Simulation summary

NbSSe (space group No. 156)
functional: rVV10
near-Fermi-level density of states (DOS, window half-width ≈ 0.4 eV): 0.739 states/eV per atom

ordered LiSr0.5Ca0.5As (space group No. 164)
functional: DFT (r2SCAN)
orientationally averaged effective hole mass (harmonic average): 0.250 m₀

AsGa6NP4 (space group No. 146)
functional: GAM
orientationally averaged effective hole mass (harmonic average): 0.219 m₀

anti-ReO3 copper nitride
functional: DFT (PBEsol)
volume: 13.4 Å³/atom
lab value: volume = 13.87 Å³/atom (diffraction)

LaYTa2O8 (space group P2), +2.4% biaxial strain in the (001) plane, other dimensions held
functional: DFT (r2SCAN)
softest optical mode frequency at q = 0 (negative if unstable): 63.66 cm⁻¹
direction-averaged optical dielectric constant: 4.273
direction-averaged n(0): 2.067

BaIn2Pt2 (space group No. 139)
functional: DFT (PBEsol)
ρλ along the c-axis: 17.86 10⁻¹⁶ Ω m²

ordered Fe2As0.5P0.5 (space group No. 74)
functional: DFT (PBEsol)
remark: not the ground state; doubtful: it relaxed to a cell whose proportions differ from the given one's by over 8%
softest optical mode frequency at q = 0 (negative if unstable): 85.72 cm⁻¹

ordered Ta0.5Nb0.5N (space group No. 51)
functional: DFT (PBEsol)
softest optical mode frequency at q = 0 (negative if unstable): 135.5 cm⁻¹
λ: 0.185
300 K electron mean free path: 14.11 nm

CaMgSe2 (space group P4/mmm)
functional: PET-OMAD-S+D3(BJ) (machine-learned potential)
bulk modulus B_0: 63 GPa

TiAl3-type Ni3Ta
functional: hybrid DFT (HSE06)
remark: doubtful: it includes the strain energy of another functional's geometry
heat of formation: -0.31 eV per atom

Nb3PtRh2 (space group No. 123)
functional: DFT (LDA)
near-Fermi-level density of states (DOS, window half-width ≈ 0.2 eV): 0.856 states/eV per atom

beta-gallium oxide, biaxially strained by +1% in the (001) plane
functional: DFT (LDA)
strain energy E_s: 2.195 meV/atom
avg. in-plane stress (+ = tension): 3.376 GPa

Cs5H3F2 (space group C2/m)
functional: DFT (r2SCAN)
remark: without LO-TO splitting
highest phonon wavenumber at q = 0 (without LO–TO splitting): 664 cm⁻¹

ordered Ta0.5Nb0.5Mo3 (space group No. 38)
functional: PET-OMAD-S (machine-learned potential)
remark: without LO-TO splitting
highest phonon wavenumber at q = 0 (without LO–TO splitting): 257 cm⁻¹

Ga2S2Se (space group No. 9), biaxially strained by -2% in the (001) plane
functional: hybrid DFT (HSE06)
volume: 22.9 Å³/atom

NbSi4V3Y4 (space group No. 121)
functional: SevenNet-l3i5 (machine-learned potential)
softest optical mode frequency at q = 0 (negative if unstable): 89.86 cm⁻¹

Ni2Si2Ta (space group No. 139)
functional: WC
near-Fermi-level density of states (DOS, window half-width ≈ 0.2 eV): 0.482 states/eV per atom

ordered MgS0.2Se0.2Te0.6 (space group No. 160), uniaxially strained by +1.6% along [0001]
functional: DFT (r2SCAN)
average transverse strain: -0.441 %

CoO6PbRu (space group No. 149)
functional: hybrid DFT (HSE06)
remark: doubtful
volume: 10.9 Å³/atom

N2OTi2 (space group No. 139)
functional: DFT (r2SCAN)
ρ: 3.295 g/cm3
average nearest-neighbor distance: 1.884 angstrom
unit-cell edge length a: 3.765 angstrom
unit-cell edge length c: 9.936 angstrom
⟨d⟩ from the Ti site to its 5 NNs: 1.962 angstrom

WN (space group Cm)
functional: hybrid DFT (HSE06)
calculated band gap: 0.00 eV

CaGa2S2Te2 (space group C2)
functional: r²SCAN+D3(BJ)-ATM
heat of formation: -1.05 eV per atom

SnSi2 (space group I41/amd), +1.6% biaxial strain in the (110) plane
functional: DFT (PBEsol)
volume: 24.8 Å³/atom

Pb3S3SeSn (space group No. 160)
functional: DFT (r2SCAN)
remark: without LO-TO splitting
highest phonon wavenumber at q = 0 (without LO–TO splitting): 231 cm⁻¹

LaTaO4 (space group Cmc21)
functional: DFT (r2SCAN)
ρ: 7.761 g/cm3
average nearest-neighbor distance: 2.021 angstrom
unit-cell edge length a: 3.952 angstrom
cell length b: 14.71 angstrom
unit-cell edge length c: 5.649 angstrom
⟨d⟩ from the La site to its 6 NNs: 2.507 angstrom
lab value: a = 3.946, b = 14.706, c = 5.664 Å (diffraction, on the paper's own axes)

LaPbPd (space group No. 186)
functional: rev-vdW-DF2
volume: 26.0 Å³/atom

BaZrF6 (space group Cmme), +3% biaxial strain in the (001) plane, other dimensions held
functional: TPSS
calculated minimum vertical band gap: 6.739 eV

CGeSi4 (space group No. 8)
functional: HSE12s
calculated band gap: 0.00 eV

HfS2SnTe2 (space group No. 164)
functional: DFT (LDA)
softest optical mode frequency at q = 0 (negative if unstable): 35.63 cm⁻¹

GaRh2Zr (space group No. 139)
functional: DFT (PBEsol)
intrinsic resistivity at 300 K: 15.6 μΩ-cm

K3Cu3As2 (space group R-3m), on the lattice of K3Cu3P2
functional: B3LYP
calculated band gap: 2.49 eV

AlAs3B3P (space group No. 6)
functional: DFT (PBEsol)
heat of formation: 0.02 eV per atom